Computed values

TaNbN2 in Pm, +1% biaxial strain in the (001) plane by GGA-PBE => DOS near E_F (about ±0.4 eV) 0.085 states/eV per atom, E_strain 4.707 meV atom⁻¹, average in-plane normal stress (+ tensile, − compressive) 7.032 GPa
IrMoO5 in Amm2, orthorhombic, biaxial ε_∥ = -0.8%, (001) plane by GGA-PBEsol => V/N 12.8 Å^3/atom
IrCu3 in Cmmm, orthorhombic by GGA-PBEsol => V/N 12.4 Å^3/atom
Hf3Si3N8 in Pm, monoclinic by GLLB-SC (remark: doubtful) => hole effective mass m_h* harmonically averaged over directions 1.936 m₀
CaMn2Sb2 in P-3m1, trigonal, at p = 4 GPa by GGA-PBE => lattice constant a 4.335 Å, length of lattice vector c 7.285 Å, crystallographic density D_x 5.510 g cm⁻³, average distance from each atom to its closest neighbor 2.704 Å, shortest Mn nearest-neighbour distance 2.601 Å, largest Mn–ligand distance in the first coordination shell 2.982 Å [measured: CaMn2Sb2 (P-3m1) at ambient pressure: a = 4.52, c = 7.456 Å (single crystal, 120 K, single-crystal XRD)]
Al2SeS in P-6m2, hexagonal by PBEsol+D3(BJ) (remark: doubtful) => m_e* 0.71 m₀
TiWO5 in Pmn21, orthorhombic, [010]–[001] shear strain: +6.75% by GGA-PBE => calculated minimum direct band gap 1.607 eV
CoPd2Ni3 in C2, -1% uniaxial strain along [001] by MACE-MPA-0 (machine-learned potential) => V/N 12.6 Å^3/atom
InGaNSb in R3m, +2% biaxial strain in the (0001) plane by GGA-PBEsol => V/N 21.9 Å^3/atom
Hg4STe3 in P-4m2, tetragonal by Stillinger-Weber (force field) => V/N 31.3 Å^3/atom
Li2MgMn3O8 in R-3m, rhombohedral by LAK => magnetization M 0.64 μB per atom [measured: Li2MgMn3O8 (P4332): net moment 0.643 μB/atom (roughly, at 1.8 K, by magnetisation measurements, on a polycrystal)]
InGaO3 in R3c, rhombohedral, biaxial ε_∥ = -1.6%, (11-20) plane by DFT-LDA => E_strain 5.344 meV atom⁻¹, average in-plane normal stress (+ tensile, − compressive) -5.046 GPa
Fe3Co6InAl2 in Immm, orthorhombic, biaxial ε_∥ = -3.6%, (001) plane by GGA-PBEsol => calculated band-gap energy 0.00 eV
Mo2S3Se in P3m1, trigonal, uniaxial [11-20] strain of +1%, laterally clamped by PBE+D3(BJ) (remark: doubtful) => ⟨ε_∞⟩ 13.29, directionally averaged long-wavelength refractive index 3.646
In2GaAsSb2 in P3m1, +2% uniaxial strain along [1-100], other dimensions held by GGA-PBE => lowest Γ-point phonon frequency excluding acoustic modes (imaginary reported as negative) 33.92 cm^-1
CoPtNi2Si4 in Pm, monoclinic, uniaxial [001] strain of +2%, laterally clamped by r²SCAN => average distance from each atom to its closest neighbor 2.307 Å, shortest Ni nearest-neighbour distance 2.252 Å, largest Ni–ligand distance in the first coordination shell 2.834 Å
Sr2ZrSnO6 in Fm-3m, cubic, using the Ba2ZrSnO6 cell parameters by GGA-PBEsol => Hill-averaged Poisson ratio 0.244, v_L (polycrystal) 6.641 km s⁻¹, polycrystalline transverse sound velocity 3.863 km s⁻¹, θ_D^el 525.6 K
ScGaN2 in P4/mmm, tetragonal by GGA-PBEsol => crystallographic density D_x 5.680 g cm⁻³, average distance from each atom to its closest neighbor 2.179 Å, lattice constant a 3.082 Å, length of lattice vector c 4.392 Å, average nearest-neighbor distance at the 6-coordinate Ga site 2.185 Å
IrCu2Al6 in P2/m, monoclinic by WC => DOS near E_F (about ±0.2 eV) 0.335 states/eV per atom
BaSrTi2O6 in P4mm, tetragonal by WC (remark: doubtful: it includes the strain energy of another functional's geometry) => heat of formation -3.46 eV/atom
YFe2 in Fd-3m by GGA-PBEsol => V/N 15.2 Å^3/atom
CoGaSn in I4mm, tetragonal by GGA-PBEsol => heat of formation 0.04 eV/atom
NiPt in P-6m2, hexagonal, under uniaxial strain of +1.2% in the [0001] direction by vdW-DF-C09 => calculated band-gap energy 0.00 eV [measured: unstrained Pt0.5Ni0.5 (alloy, disordered fcc, Fm-3m): band gap 0 eV (a metal, no gap)]
Sr2ZrTiO6 in Amm2, orthorhombic, relaxed from the Cm phase by rigid-ion Morse (force field) (remark: doubtful) => V/N 13.3 Å^3/atom
MgPbS2 in Pmmn, orthorhombic, under uniaxial strain of -2% in the [100] direction by GGA-PBEsol => largest S–ligand distance in the first coordination shell 3.043 Å, mean transverse strain ε_trans 0.561 %
ZrSn3S8, sheet by r²SCAN => hole effective mass m_h* harmonically averaged over directions 0.393 m₀
Y3GaN4 in R-3m, rhombohedral, using the Y3ScN4 cell parameters by SevenNet-0 (machine-learned potential) => elastic tensor component C11 197.5 GPa, elastic tensor component C12 134.6 GPa, elastic tensor component C13 79.94 GPa, elastic tensor component C33 263.0 GPa, elastic tensor component C44 44.93 GPa
SnSiC2 in R3m, rhombohedral by GGA-PBEsol => m_e* 0.31 m₀
In4SbAs3 in Pmm2, orthorhombic by DFT-LDA => calculated band-gap energy 0.00 eV
WMoSe4, 2D sheet, uniaxial Δa/a_0 = +2.25% at fixed transverse dimensions, with a the shortest lattice vector by GFN1-xTB (tight binding) => calculated band-gap energy 1.50 eV
CuAu-ordered AlGaN2 by DFT-LDA => crystallographic density D_x 4.845 g cm⁻³, average distance from each atom to its closest neighbor 1.896 Å, lattice constant a 3.120 Å, length of lattice vector c 4.391 Å, average nearest-neighbor distance at the 4-coordinate Al site 1.883 Å
NiAl2 in P-3m1, trigonal, under uniaxial strain of -0.8% in the [0001] direction by r²SCAN => DOS near E_F (about ±0.2 eV) 0.387 states/eV per atom